DFT results

## Zn<sub>3</sub>La<sub>2</sub>Ge (Pmm2)
GGA-PBEsol results
polycrystalline P-wave velocity: 4.140 km s⁻¹
transverse acoustic velocity v<sub>T</sub> in polycrystalline form: 2.293 km s⁻¹
Debye temperature (elastic): 269.3 K

## Mo<sub>3</sub>Co (Immm)
HSE06 results
polycrystalline P-wave velocity: 6.370 km s⁻¹
transverse acoustic velocity v<sub>T</sub> in polycrystalline form: 3.395 km s⁻¹
Debye temperature (elastic): 461.4 K

## Al4Fe3MnY2C2 (#69)
GGA-PBEsol results
polycrystalline P-wave velocity: 7.586 km s⁻¹
transverse acoustic velocity v<sub>T</sub> in polycrystalline form: 4.595 km s⁻¹
Debye temperature (elastic): 636.0 K

## Al<sub>4</sub>NbMg (F-43m)
MACE-MPA-0 (machine-learned potential) results
polycrystalline P-wave velocity: 7.280 km s⁻¹
transverse acoustic velocity v<sub>T</sub> in polycrystalline form: 4.309 km s⁻¹
Debye temperature (elastic): 560.5 K

## MgHfIr2 (Fm-3m)
PET-OMAD-S (machine-learned potential) results
polycrystalline P-wave velocity: 4.458 km s⁻¹
transverse acoustic velocity v<sub>T</sub> in polycrystalline form: 2.358 km s⁻¹
Debye temperature (elastic): 313.0 K

## ScCdPd4 (F-43m)
MACE-MPA-0 (machine-learned potential) results
polycrystalline P-wave velocity: 4.372 km s⁻¹
transverse acoustic velocity v<sub>T</sub> in polycrystalline form: 2.154 km s⁻¹
Debye temperature (elastic): 276.9 K

## AlYLaZn (F-43m)
MACE-MPA-0 (machine-learned potential) results
polycrystalline P-wave velocity: 4.206 km s⁻¹
transverse acoustic velocity v<sub>T</sub> in polycrystalline form: 2.391 km s⁻¹
Debye temperature (elastic): 269.8 K

## VPd3 (Pm-3m)
MEAM (force field) results
remark: not the ground state
polycrystalline P-wave velocity: 5.380 km s⁻¹
transverse acoustic velocity v<sub>T</sub> in polycrystalline form: 2.463 km s⁻¹
Debye temperature (elastic): 339.1 K
experiment: VPd3 (I4/mmm): longitudinal speed of sound 5.137 km/s (polycrystal, ultrasonic), transverse speed of sound 2.664 km/s (polycrystal, ultrasonic)

## TiZr<sub>2</sub>O (C2/c)
GGA-PBEsol results
polycrystalline P-wave velocity: 5.448 km s⁻¹
transverse acoustic velocity v<sub>T</sub> in polycrystalline form: 2.290 km s⁻¹
Debye temperature (elastic): 305.5 K

## Al2In3NAs4 (Cm)
MACE-MPA-0 (machine-learned potential) results
polycrystalline P-wave velocity: 4.550 km s⁻¹
transverse acoustic velocity v<sub>T</sub> in polycrystalline form: 2.315 km s⁻¹
Debye temperature (elastic): 268.9 K

## InCuY<sub>2</sub> (Fm-3m)
PET-OMAD-S (machine-learned potential) results
polycrystalline P-wave velocity: 3.935 km s⁻¹
transverse acoustic velocity v<sub>T</sub> in polycrystalline form: 2.014 km s⁻¹
Debye temperature (elastic): 235.3 K

## Zn<sub>3</sub>Au<sub>2</sub>CuPd<sub>6</sub> (Cmmm)
GGA-PBEsol results
polycrystalline P-wave velocity: 4.421 km s⁻¹
transverse acoustic velocity v<sub>T</sub> in polycrystalline form: 2.014 km s⁻¹
Debye temperature (elastic): 278.5 K

## Sc6As3TeSe2 (C2/m)
GGA-PBEsol results
polycrystalline P-wave velocity: 5.474 km s⁻¹
transverse acoustic velocity v<sub>T</sub> in polycrystalline form: 3.197 km s⁻¹
Debye temperature (elastic): 385.3 K

## Mg2Zn2CdO5 (Cm)
HSE06 results
polycrystalline P-wave velocity: 6.116 km s⁻¹
transverse acoustic velocity v<sub>T</sub> in polycrystalline form: 2.921 km s⁻¹
Debye temperature (elastic): 419.8 K

## CdCu<sub>2</sub>SiSeSTe<sub>2</sub> (P1)
HISS results
polycrystalline P-wave velocity: 4.218 km s⁻¹
transverse acoustic velocity v<sub>T</sub> in polycrystalline form: 2.232 km s⁻¹
Debye temperature (elastic): 256.8 K

## Sn<sub>3</sub>Si<sub>4</sub>Ge<sub>2</sub>C<sub>3</sub> (Cm)
SevenNet-l3i5 (machine-learned potential) results
polycrystalline P-wave velocity: 5.143 km s⁻¹
transverse acoustic velocity v<sub>T</sub> in polycrystalline form: 2.610 km s⁻¹
Debye temperature (elastic): 330.5 K

## Ba2TiSnSe6 (Fm-3m)
LDA results
polycrystalline P-wave velocity: 3.965 km s⁻¹
transverse acoustic velocity v<sub>T</sub> in polycrystalline form: 2.023 km s⁻¹
Debye temperature (elastic): 226.7 K

## Ni<sub>2</sub>Fe<sub>4</sub>Ti<sub>5</sub>Hf (I4/mmm)
GGA-PBEsol results
polycrystalline P-wave velocity: 5.906 km s⁻¹
transverse acoustic velocity v<sub>T</sub> in polycrystalline form: 2.866 km s⁻¹
Debye temperature (elastic): 407.1 K

## ZrHf<sub>2</sub>S<sub>6</sub> (Cm)
GGA-PBEsol results
polycrystalline P-wave velocity: 4.197 km s⁻¹
transverse acoustic velocity v<sub>T</sub> in polycrystalline form: 2.498 km s⁻¹
Debye temperature (elastic): 294.6 K

## AgCu<sub>3</sub>Au<sub>4</sub>Sc<sub>4</sub> (I4mm)
GGA-PBEsol results
polycrystalline P-wave velocity: 4.262 km s⁻¹
transverse acoustic velocity v<sub>T</sub> in polycrystalline form: 2.150 km s⁻¹
Debye temperature (elastic): 280.9 K

## MoTa<sub>2</sub>Ti (Fm-3m)
PET-OMat-S (machine-learned potential) results
polycrystalline P-wave velocity: 4.309 km s⁻¹
transverse acoustic velocity v<sub>T</sub> in polycrystalline form: 1.770 km s⁻¹
Debye temperature (elastic): 231.1 K

## ordered Mg<sub>0.75</sub>Hg<sub>0.25</sub>S (P-43m)
PET-MAD-S 1.6 (machine-learned potential) results
polycrystalline P-wave velocity: 4.824 km s⁻¹
transverse acoustic velocity v<sub>T</sub> in polycrystalline form: 2.309 km s⁻¹
Debye temperature (elastic): 269.9 K

## NiMo<sub>3</sub> (Pm-3n)
EAM (force field) results
polycrystalline P-wave velocity: 5.862 km s⁻¹
transverse acoustic velocity v<sub>T</sub> in polycrystalline form: 3.159 km s⁻¹
Debye temperature (elastic): 423.3 K

## ordered Mg<sub>0.25</sub>Zn<sub>0.75</sub>Se (P-43m)
GGA-PBEsol results
polycrystalline P-wave velocity: 4.397 km s⁻¹
transverse acoustic velocity v<sub>T</sub> in polycrystalline form: 2.235 km s⁻¹
Debye temperature (elastic): 261.0 K

## V<sub>2</sub>Zr<sub>2</sub>CN (P2/m)
GGA-PBEsol results
polycrystalline P-wave velocity: 6.479 km s⁻¹
transverse acoustic velocity v<sub>T</sub> in polycrystalline form: 3.231 km s⁻¹
Debye temperature (elastic): 456.0 K

## CuPd<sub>2</sub>Mg (Fm-3m)
PET-OMat-S (machine-learned potential) results
polycrystalline P-wave velocity: 4.534 km s⁻¹
transverse acoustic velocity v<sub>T</sub> in polycrystalline form: 2.218 km s⁻¹
Debye temperature (elastic): 303.2 K

## LiCd2InTe2Se2 (Fmm2)
GGA-PBEsol results
polycrystalline P-wave velocity: 3.188 km s⁻¹
transverse acoustic velocity v<sub>T</sub> in polycrystalline form: 1.587 km s⁻¹
Debye temperature (elastic): 170.7 K

## W3Ru (Pm-3n)
PET-OMAD-S (machine-learned potential) results
polycrystalline P-wave velocity: 4.949 km s⁻¹
transverse acoustic velocity v<sub>T</sub> in polycrystalline form: 2.447 km s⁻¹
Debye temperature (elastic): 329.5 K

## Al<sub>4</sub>Sr<sub>6</sub>As<sub>5</sub>P<sub>3</sub> (P1)
GGA-PBEsol results
polycrystalline P-wave velocity: 4.760 km s⁻¹
transverse acoustic velocity v<sub>T</sub> in polycrystalline form: 2.722 km s⁻¹
Debye temperature (elastic): 305.9 K

## MoWGe2Si2 (Cmmm)
GGA-PBEsol results
polycrystalline P-wave velocity: 6.797 km s⁻¹
transverse acoustic velocity v<sub>T</sub> in polycrystalline form: 4.282 km s⁻¹
Debye temperature (elastic): 580.9 K

## SnPt<sub>2</sub>Sr<sub>2</sub> (Immm)
GGA-PBEsol results
polycrystalline P-wave velocity: 3.609 km s⁻¹
transverse acoustic velocity v<sub>T</sub> in polycrystalline form: 1.890 km s⁻¹
Debye temperature (elastic): 217.0 K

## Ga<sub>4</sub>NSbPAs (I-4)
GGA-PBEsol results
polycrystalline P-wave velocity: 5.164 km s⁻¹
transverse acoustic velocity v<sub>T</sub> in polycrystalline form: 2.917 km s⁻¹
Debye temperature (elastic): 357.2 K